Formula  Space group  Case  Functional  Remark  Result  experiment
Hf2Si  -  slab cut parallel to the (10-10) plane, ≈12 Å thick, Hf → Ta substitution at the outermost Hf sites  PBEsol  -  work function 4.16 eV  -
V5MnSi2  P-4m2  As substituting for Si, 1 in 8  LDA  doubtful: it includes the strain energy of another functional's geometry  substitution energy -0.03 eV  -
CsCaInBr6  P312  (11-20) surface, 14.4 Å film  mBEEF  doubtful: it includes the strain energy of another functional's geometry  surface energy 0.15 J/m2  -
InHBr  C2/m  neutral In interstitial (In_i), 36 atoms per supercell, pure elements as reference  HSE06  doubtful: it includes the strain energy of another functional's geometry  formation energy 1.41 eV  -
AuIrV6  Pm-3  -  r2SCAN  -  lattice constant a 4.794 Å; density 10.47 g/cm³; mean distance to the nearest neighbour 2.422 Å; mean distance from V to its 14 nearest neighbours 2.786 Å  -
FeMn  P-6m2  (11-20) surface, film thickness 4.9 Å  PBEsol  doubtful  density of states within about 0.2 eV of the Fermi level 1.334 states/eV per atom; spin polarisation near the Fermi level -25.73 %; largest spin moment on one atom 2.748 μB  -
Sn2Mg2Sr  P4/nmm  (100) surface, film thickness 4.7 Å  PBEsol  -  surface energy 0.63 J/m2  -
Sn2Pt2Mg3  P6_3/mmc  -  r2SCAN  -  lattice constant a 4.479 Å; lattice constant c 16.17 Å  -
D03 GaFe3  Fm-3m  Sc dopant on a Fe site (Sc_Fe) (next to 8 Fe), on 1 of 24 sublattice sites  MS1  doubtful: it includes the strain energy of another functional's geometry  substitution energy -0.06 eV  -
Ni4PtFeMn4  P4mm  (110) surface, film thickness 6.1 Å  PBEsol  -  magnetic moment 2.02 μB/atom  -
Au4Ta  I4/mmm  -  rev-vdW-DF2  -  volume 17.5 Å³/atom  -
anticotunnite Li2S  -  (010) surface, film thickness 5.6 Å  HSE06  -  calculated band gap 4.01 eV  -
Cr8W  I4/mmm  -  r2SCAN  -  lattice constant a 8.604 Å; lattice constant c 2.873 Å; density 9.367 g/cm³; mean distance to the nearest neighbour 2.426 Å; shortest distance between two atoms 2.378 Å  -
WSSe  Pnma  neutral S vacancy (V_S), supercell of 24 atoms  N12  -  calculated widest gap near the Fermi level 0.482 eV; calculated gap between filled and empty levels 0.482 eV  WSSe (P3m1): optical gap 1.9 eV (film, 1 layer, 0 K, photoluminescence)
Ga2Al2PAs3  Fmm2  neutral Al vacancy, 40-atom cell  HSE06  -  calculated widest gap near the Fermi level 1.568 eV; calculated gap between filled and empty levels 0.000 eV  -
TaNb2TiC4  P4/mmm  neutral C vacancy (V_C) (next to 2 Nb, 2 Ta and 2 Ti), 32 atoms per supercell, pure elements as reference  r²SCAN+SOC  doubtful: it includes the strain energy of another functional's geometry  formation energy 0.59 eV  -
Ta5Se4  I4/m  -  PBEsol  -  density of states within about 0.4 eV of the Fermi level 0.495 states/eV per atom  -
Nb2FeS6  -  neutral S vacancy (V_S) (site 1 of 3) in a sheet, supercell of 27 atoms  PBEsol  -  height between the outermost atoms 3.555 Å; mean outward shift of the defect site's first shell of neighbours 0.171 Å; largest shift of a host atom 0.522 Å  -
ordered Cd0.8Zn0.2S  I-4  Br dopant on a S site (Br_S) (next to 4 Cd), on 1 of 15 sublattice sites  PET-OMat-S (machine-learned potential)  -  substitution energy 0.28 eV  -
Ir8Mn  I4/mmm  Fe dopant on an Ir site (Fe_Ir) (next to 10 Ir and 2 Mn), on 1 of 24 sublattice sites  PBEsol+DMFT  -  largest lasting moment of a d shell in the paramagnet 1.217 μB; largest instantaneous moment of a d shell 2.391 μB  -
PbLi2F6  R3  Mg dopant on a Li site (Mg_Li) (site 1 of 2), on 1 of 8 sublattice sites  MS1  doubtful: it includes the strain energy of another functional's geometry  substitution energy -2.15 eV  -
ordered V2Mo0.25W0.75Ni  I4/mmm  -  r²SCAN+rVV10  -  calculated band gap 0.00 eV  -
ordered Ta0.5Nb0.5Mo  P4/mmm  W dopant on a Ta site (W_Ta), on 1 of 8 sublattice sites  HSE06  -  density of states within about 0.4 eV of the Fermi level 0.551 states/eV per atom  -
MoTa2N3  Pmc2_1  neutral N vacancy (V_N) (next to 4 Mo and 1 Ta), supercell of 24 atoms  HSE06  -  density of states within about 0.4 eV of the Fermi level 0.210 states/eV per atom  -